Calculated properties

Task: estimate the MEAM (force field) result for cubic Nb [Im3̄m, cubic] (+1% biaxial strain in the (001) plane).
Answer: mean atomic volume 18.2 Å^3/atom
Experimentally, unstrained Nb (Im-3m) has a volume of 18.07 Å³/atom (diffraction).

Task: estimate the LDA (VWN) result for trigonal ordered Sc₀.₅Ga₀.₅N [P3m1, trigonal] (on the lattice of ScAlN2).
Answer: theoretical band gap 2.32 eV

Task: estimate the SevenNet-l3i5 (machine-learned potential) result for hexagonal ordered InGa₀.₅Al₀.₅O₃ [P6̄m2, hexagonal].
Answer: mean atomic volume 11.6 Å^3/atom

Q: What does GGA-PBE give for tetragonal InYN₂ [P4/mmm, tetragonal] (at 3 GPa)?
A: The unit-cell parameter a is 3.390 Å, the cell length c is 4.795 Å, the volumetric mass density is 6.984 g/cm^3 and the nearest-neighbor distance averaged over all atoms is 2.397 Å.

Q: What does PET-MAD-S 1.6 (machine-learned potential) give for NiWNb2Mo4 [P4/mmm] (+1% biaxial strain in the (001) plane)?
A: The mean atomic volume is 15.8 Å^3/atom.

Q: What does HSE06@PBE give for monoclinic SnCdO₃ [Cm, monoclinic]?
A: The theoretical band gap is 1.65 eV.
In the lab, SnCdO3 (perovskite) shows a band gap of 3.0 eV.

Q: What does vdW-DF-cx give for hexagonal VTa₂P₃ [P6̄, hexagonal]?
A: The N(E) within ~0.2 eV of E_F is 0.501 states/eV per atom, the isotropic shear modulus μ (Hill approximation) is 50.92 GPa, the Young's modulus E in the Hill approximation is 137.8 GPa, the elastic stiffness c11 is 199.2 GPa, the elastic stiffness c12 is 139.4 GPa and the elastic stiffness c13 is 114.4 GPa.

Task: estimate the LDA result for antifluorite SnMg₂.
Answer: N(E) within ~0.2 eV of E_F 0.076 states/eV per atom, isotropic shear modulus μ (Hill approximation) 30.81 GPa, Young's modulus E in the Hill approximation 75.79 GPa, elastic stiffness c11 81.45 GPa, elastic stiffness c12 29.42 GPa and elastic stiffness c44 34.50 GPa
As measured, SnMg2 (Fm-3m) has a shear modulus of 34.2 GPa (Voigt average from measured stiffnesses), a C11 of 82.4 GPa, a C12 of 20.8 GPa and a C44 of 36.6 GPa (sound velocities).

Task: estimate the r²SCAN result for orthorhombic PtCoW₂ [Pmm2, orthorhombic] (at 2 GPa).
Answer: mean atomic volume 14.1 Å^3/atom

Task: estimate the MACE-MPA-0 (machine-learned potential) result for monoclinic ordered NiSn₀.₇₅Si₀.₂₅ [Pm, monoclinic].
Answer: mean atomic volume 15.7 Å^3/atom

Task: estimate the GGA-PBE result for monoclinic ordered Sc₀.₂₅Al₀.₂₅In₀.₅N [P2/m, monoclinic] (remark: doubtful).
Answer: mean high-frequency relative permittivity 8.895

Q: What does GGA-PBEsol give for rhombohedral SnTiPb₂O₆ [R3m, rhombohedral]?
A: The mean atomic volume is 12.9 Å^3/atom.